First-principles data

Ca<sub>4</sub>Ga<sub>6</sub>O<sub>13</sub> (space group I-43m)
functional: SevenNet-l3i5 (machine-learned potential)
volume: 16.3 Å³ per atom

MoVW<sub>2</sub> (space group F-43m)
functional: PET-OMAD-S (machine-learned potential)
volume: 14.9 Å³ per atom

MgPbTi<sub>2</sub>O<sub>6</sub> (space group Pmm2)
functional: DFT-HSE06
volume: 13.0 Å³ per atom

Mg<sub>2</sub>YSi<sub>2</sub> (space group P4/mmm), -0.8% isotropic strain within the (001) plane
functional: DFT-r2SCAN
volume: 19.9 Å³ per atom

PtAg<sub>3</sub> (space group Pm-3m), +2% isotropic strain within the (111) plane
functional: DFT-PBEsol
volume: 16.4 Å³ per atom

SrCaO2 (space group P4/nmm), 4 + 4 superlattice
functional: DFT-PBEsol
volume: 15.3 Å³ per atom

TiZrSnS6 (space group Cm), -0.8% biaxial strain in the (001) plane
functional: r2SCAN+D3(BJ)
volume: 21.7 Å³ per atom

ZrS<sub>2</sub> (space group P2<sub>1</sub>/c)
functional: DFT (LDA)
volume: 19.4 Å³ per atom

SrAgPd<sub>2</sub>Ga (space group I-4m2)
functional: vdW-DF3-opt2
volume: 20.8 Å³ per atom

Ti<sub>4</sub>N<sub>2</sub>AsSb (space group P-6m2)
functional: DFT (LDA)
volume: 13.0 Å³ per atom

Mg<sub>3</sub>Al (space group Fmmm)
functional: EAM (force field)
volume: 21.0 Å³ per atom

Sc<sub>6</sub>Sn<sub>2</sub>N (space group Fm-3m)
functional: SevenNet-0 (machine-learned potential)
volume: 20.1 Å³ per atom

HfVAl<sub>2</sub> (space group P4/mmm)
functional: MACE-MPA-0 (machine-learned potential)
volume: 16.3 Å³ per atom

tetragonal AgGaS<sub>2</sub>
functional: rSCAN
volume: 21.6 Å³ per atom
lab value: volume = 21.30 Å³/atom (diffraction)

LaCuTe (space group P-6m2)
functional: rev-vdW-DF2
volume: 25.0 Å³ per atom

ordered Mg<sub>0.5</sub>Zn<sub>0.5</sub>Se (space group P-4m2), +0.75% isotropic strain within the (001) plane
functional: DFT-r2SCAN
volume: 24.6 Å³ per atom

TiPt<sub>5</sub>P (space group P4/mmm)
functional: DFT-PBEsol
volume: 15.0 Å³ per atom

RbRhTe<sub>2</sub> (space group R-3m)
functional: DFT-r2SCAN
volume: 29.5 Å³ per atom

Ni<sub>3</sub>Sb (space group P6<sub>3</sub>/mmc)
functional: DFT-PBEsol
volume: 12.4 Å³ per atom
lab value: Ni3Sb (Pmmn): volume = 13.02 Å³/atom (diffraction)

MgScIrGe (space group F-43m)
functional: PET-OMat-S (machine-learned potential)
volume: 16.4 Å³ per atom

Pb<sub>3</sub>Hf<sub>2</sub>ZrO<sub>9</sub> (space group P3m1)
functional: DFT-PBEsol
volume: 14.3 Å³ per atom

Ca<sub>2</sub>PbTe<sub>3</sub> (space group P-3m1)
functional: DFT (LDA)
volume: 30.9 Å³ per atom

K<sub>3</sub>Sb (space group P6<sub>3</sub>/mmc)
functional: DFT-PBEsol
volume: 41.7 Å³ per atom
lab value: volume = 42.02 Å³/atom (diffraction)

PdGa (space group Pm-3m)
functional: PET-MAD-S 1.6 (machine-learned potential)
volume: 14.5 Å³ per atom
lab value: PdGa (P213): volume = 14.68 Å³/atom (295 K, diffraction)